Formula & Symmetry & Method & Volume [Å3/atom] & experimental value \\
\hline
BaY & P-3m1 & DFT (PBEsol) & 40.0 & - \\
Au2AlGaS4 & I-4 & WC & 21.0 & - \\
CaPtBr$_6$ & R-3, rhombohedral & DFT (PBEsol) & 27.9 & - \\
WO$_3$ & P2$_1$/c, monoclinic & WC & 13.4 & WO3 (P4/nmm): volume 13.83 Å³/atom (diffraction) \\